OFR2 run on CsCl-type thallium monoiodide (Pm-3m) (remark: without LO-TO splitting) finished: top zone-centre optical mode = 30 cm^-1 [measured: zone-centre TO phonon = 52 cm⁻¹ (CsCl type)]
r2SCAN, harmonic run on Nb2CAs MAX phase (P63/mmc) (remark: without LO-TO splitting) finished: top zone-centre optical mode = 597 cm^-1
r2SCANh run on tetragonal bismuth(III) oxychloride (P4/nmm) (remark: without LO-TO splitting) finished: top zone-centre optical mode = 498 cm^-1
rVV10 run on B2 caesium iodide (remark: without LO-TO splitting) finished: top zone-centre optical mode = 65 cm^-1 [measured: highest zone-centre phonon = 63.71 cm⁻¹ (measured phonon dispersion)]
MS2 run on alpha-manganomanganic oxide (remark: without LO-TO splitting) finished: top zone-centre optical mode = 635 cm^-1 [measured: highest zone-centre phonon = 660 cm⁻¹ (tetragonal spinel, single crystal, 300 K, Raman scattering)]
DFT-LDA run on gahnite (zinc aluminate) (remark: without LO-TO splitting) finished: top zone-centre optical mode = 774 cm^-1 [measured: highest zone-centre phonon = 758 cm⁻¹ (single crystal, Raman)]
revPBE+D3 run on magnetite (triiron tetraoxide) (remark: D3 may have made this false; without LO-TO splitting) finished: top zone-centre optical mode = 619 cm^-1 [measured: highest zone-centre phonon = 670 cm⁻¹ (cubic spinel (above Verwey transition), single crystal, 150 K, polarized Raman scattering)]
LAK run on fluorite-type strontium dichloride (remark: without LO-TO splitting) finished: top zone-centre optical mode = 191 cm^-1
r2SCAN+rVV10 run on rock-salt strontium monoselenide (remark: without LO-TO splitting) finished: top zone-centre optical mode = 140 cm^-1 [measured: zone-centre TO phonon = 141 cm⁻¹]
revPBE+D3 run on alpha-titanium aluminium carbide 312 (remark: without LO-TO splitting) finished: top zone-centre optical mode = 691 cm^-1 [measured: highest zone-centre phonon = 658 cm⁻¹ (Raman scattering)]
DFT (PBEsol) run on CdTe (cadmium(II) telluride) (remark: without LO-TO splitting) finished: top zone-centre optical mode = 141 cm^-1 [measured: highest zone-centre phonon = 141 cm⁻¹ (Raman scattering)]
DFT (PBEsol) run on Cr2O3 (R-3c) (remark: without LO-TO splitting) finished: top zone-centre optical mode = 644 cm^-1
r2SCAN+D3 run on 2H-stannic sulfide (P-3m1) (remark: without LO-TO splitting) finished: top zone-centre optical mode = 345 cm^-1 [measured: highest zone-centre phonon = 339 cm⁻¹ (single crystal, room-temperature far-infrared reflectivity)]
rVV10 run on GaAs (gallium monoarsenide) (remark: without LO-TO splitting) finished: top zone-centre optical mode = 247 cm^-1 [measured: highest zone-centre phonon = 269.1 cm⁻¹ (polycrystal, 295 K, micro-Raman)]
PET-OMat, harmonic, on a structure that the potential relaxed and DFT didn't run on KEuGeS4 (P21) (remark: without LO-TO splitting) finished: top zone-centre optical mode = 383 cm^-1
hybrid DFT (HSE06) run on B1 columbium carbide (remark: without LO-TO splitting) finished: top zone-centre optical mode = 547 cm^-1 [measured: zone-centre TO phonon = 17 THz, or 567 cm⁻¹ (zone-centre optical mode, TO and LO not distinguished)]